| Crystal | Space group | System | Functional | Remark | Atomic volume [Å³ per atom] | measured |
|---|---|---|---|---|---|---|
| V$_{0.25}$Hf$_{0.75}$B$_{2}$ | P6/mmm | randomly substituted solid solution | r2SCAN | - | 9.4 | - |
| tetragonal Ta$_{2}$CN | P4/mmm | - | r2SCAN | - | 10.9 | - |
| InV$_{0.5}$P$_{0.5}$O$_{4}$ | Cmcm | randomly substituted solid solution | r2SCAN | - | 12.8 | - |
| trigonal Y$_{3}$C$_{2}$ | P$\bar{3}$m1 | - | r2SCAN+rVV10 | - | 21.0 | - |
| Ge(Se$_{0.75}$S$_{0.25}$)$_{2}$ | I$\bar{4}$2d | randomly substituted solid solution | r2SCAN+rVV10 | - | 26.1 | - |
| In$_{2}$V$_{0.625}$Ti$_{0.375}$O$_{5}$ | Pna2$_{1}$ | randomly substituted solid solution | r2SCAN+U | - | 11.8 | - |
| monoclinic Ca$_{5}$Si$_{2}$N$_{6}$ | C2/m | - | r2SCAN | - | 14.1 | volume = 14.34 Å³/atom (293 K, diffraction) |
| La4V5Si4O22 | C2/m | - | r2SCAN | - | 11.8 | - |
| Ba2Mg0.5Zn0.5TeO6 | Fm-3m | random alloy | r2SCAN | - | 13.5 | - |
| BaNb8O14 | Pbam | - | r2SCAN | - | 12.5 | - |
| Pb$_{0.745}$Zn$_{0.255}$S | Fm$\bar{3}$m | randomly substituted solid solution | r2SCAN+rVV10 | The cell didn't keep the structure that is given, since its atoms moved up to 0.9 Å from their sites, so its values are those of a distorted form | 24.7 | - |
| NaMnCl5 | C2/c | - | r2SCAN+U+rVV10 | - | 22.9 | - |